| crystal | space group | case | functional | average volume per atom [A^3/atom] | experiment |
|---|---|---|---|---|---|
| YSc6N7 | C2/m | -1% (010) biaxial strain | TPSS | 11.8 | - |
| alpha-Hg2MoO4 | C2/c | - | rev-vdW-DF2 | 16.5 | - |
| Ba3ZrPb2O9 | P-3m1 | - | PW91 | 16.1 | - |
| Ga2AlSbAs2 | Cm | - | PBEsol | 24.7 | - |
| TlInAsCl | Fmmm | - | LDA | 25.7 | - |
| O3-NaCoO2 | - | - | MACE-MPA-0+D3(BJ) (machine-learned potential) | 9.6 | - |
| Ba2YNbO6 | Fm-3m | +1% (111) biaxial strain | PET-MAD-S 1.6+D3(BJ) (machine-learned potential) | 15.2 | unstrained Ba2YNbO6 (Fm-3m): volume 14.99 Å³/atom (diffraction) |
| TiPtSi | F-43m | - | PBE | 17.1 | - |
| Ga6N5P | Cm | - | GFN1-xTB (tight binding) | 14.6 | - |
| tetragonal BiOCl | P4/nmm | +3% uniaxial strain along [110] | PBE+D3(BJ) | 18.8 | unstrained BiOCl (P4/nmm): volume 18.59 Å³/atom (diffraction) |
| ScInN2 | R-3m | +2% (10-10) biaxial strain | PBEsol | 12.2 | - |
| Sn2SSe | P4/mmm | uniaxial strain ε = +1.6% along [100] | SevenNet-0 (machine-learned potential) | 26.5 | - |